Calculated properties

[r²SCAN] Li5Au5Zn6Al4 intermetallic in I4: volume per atom = 14.6 Å³ per atom
[GGA-PBEsol] barium magnesium tantalum oxide BaMgTa2O6 in Fm-3m: volume per atom = 13.0 Å³ per atom
[r²SCAN] YPb2 intermetallic in Cmcm: volume per atom = 28.5 Å³ per atom [experiment: volume = 27.77 Å³/atom (diffraction)]
[r²SCAN] Mg4CdIn intermetallic in P4/mmm: volume per atom = 22.2 Å³ per atom
[GGA-PBE] alpha-NbPt3: volume per atom = 15.9 Å³ per atom [experiment: NbPt3 (P21/m): volume = 15.35 Å³/atom (diffraction)]
[r²SCAN+rVV10] radium beryllium chloride Ra2BeCl6 in Fm-3m: volume per atom = 24.4 Å³ per atom
[r²SCAN+rVV10] Na2TlSbS4 in P-421c: volume per atom = 24.4 Å³ per atom
[r²SCAN] Ca2Pd4As3 in I-4m2: volume per atom = 19.7 Å³ per atom
[r²SCAN] V2ZnC MAX phase: volume per atom = 11.8 Å³ per atom
[r²SCAN] ZnAuVO4 in I-4: volume per atom = 15.2 Å³ per atom
[r²SCAN+rVV10] strontium silver telluride Sr5Ag6Te2 in P-3m1: volume per atom = 29.8 Å³ per atom
[r²SCAN+rVV10] sodium thallium sulfide NaTlS in P4/nmm: volume per atom = 24.8 Å³ per atom
[r²SCAN+rVV10] potassium palladium phosphide K2PdP2 in Cmcm: volume per atom = 24.0 Å³ per atom [experiment: volume = 26.05 Å³/atom (diffraction)]
[r²SCAN] hafnium rhodium germanide HfRhGe in P-62m: volume per atom = 16.3 Å³ per atom
[r²SCAN+rVV10] LiI3·2H2O in P1: volume per atom = 19.5 Å³ per atom
[r²SCAN+rVV10] CsInO in R3m: volume per atom = 24.3 Å³ per atom
[r²SCAN] In2PO2N in Cmc21: volume per atom = 16.7 Å³ per atom
[PBE+D3] SbSeI in Pnma: volume per atom = 30.8 Å³ per atom [experiment: volume = 31.15 Å³/atom (diffraction)]
[r²SCAN+rVV10] zinc tin telluride ZnSnTe5 in I-4: volume per atom = 32.8 Å³ per atom
[r²SCAN] Pt2Ga3 intermetallic in P-3m1: volume per atom = 16.4 Å³ per atom [experiment: volume = 15.95 Å³/atom (diffraction)]
[r²SCAN] Pd3Ga intermetallic in I4/mcm: volume per atom = 14.7 Å³ per atom
[r²SCAN] CaBe2P2 in P-3m1: volume per atom = 16.0 Å³ per atom
[GGA-PBE] strontium palladium nitride SrPdN in P42/mmc: volume per atom = 19.1 Å³ per atom
[r²SCAN] KZnGe in P4/nmm: volume per atom = 25.2 Å³ per atom